crystal	space group	theory	remark	volume [Å³/atom]	experiment
CdI2-type manganous iodide	-	LDA	not the ground state	31.1	-
AlGa3Se4	P3m1, No. 156	PET-OMAD-S+D3(BJ) (machine-learned potential)	-	23.0	-
Pt3S2Se4	C2/m, No. 12	PBEsol	-	19.1	-
Mg3Au	P63/mmc, No. 194	EAM (force field)	-	22.7	volume = 19.72 Å³/atom (diffraction)
Se8S	P1, No. 1	MACE-MPA-0+D3(BJ) (machine-learned potential)	doubtful: it relaxed to a cell whose proportions differ from the given one's by over 8%	28.4	-
Sr3CaZn2N4	Amm2, No. 38	PBEsol	-	18.0	-
SnGe2Si7	P1, No. 1	MACE-MPA-0 (machine-learned potential)	-	22.3	-
YNbO4	P2/c	PBEsol	-	11.9	YNbO4 (C2/c): volume = 12.36 Å³/atom (diffraction)
Fe2O3	R-3c	SevenNet-0 (machine-learned potential)	-	10.7	volume = 10.06 Å³/atom (diffraction)
Sb4Se3STe2	Pm	PBE+D3(BJ)	-	27.5	-
TiMo5	P4/mmm, No. 123	MACE-MPA-0 (machine-learned potential)	-	15.8	-
HfTiN2O	Cc, No. 9	SevenNet-l3i5 (machine-learned potential)	-	11.7	-
FeCo2Pt3	C2/m, No. 12	EAM (force field)	-	12.9	-
Zr2TaC3	I4/mmm, No. 139	PET-OMat-S (machine-learned potential)	-	12.4	-
orthorhombic lanthanum lutetium oxide	-	PBE	-	14.7	-
SnSb2Se2Te2	Cm, No. 8	rVV10	-	31.3	-
CaAgAs	P-62m	RPBE	-	22.9	volume = 21.32 Å³/atom (diffraction)
LuGaO3	R32, No. 155	PBE	-	11.9	-
Zn2GeSiN4	Pc, No. 7	MACE-MPA-0 (machine-learned potential)	-	11.2	-
ScAl3N4	Pm-3m, No. 221	PET-OMAD-S+D3(BJ) (machine-learned potential)	-	9.0	-
HfPb2Si3N8	C2, No. 5	PBEsol	-	12.5	-
Cr2MoS6	C2/m	PBE+D3(BJ)	-	16.1	-
Sc4InN5	C2/m	r2SCAN	-	11.6	-
Sb2SSeTe	R3m	PBE+D3(BJ)	-	26.9	-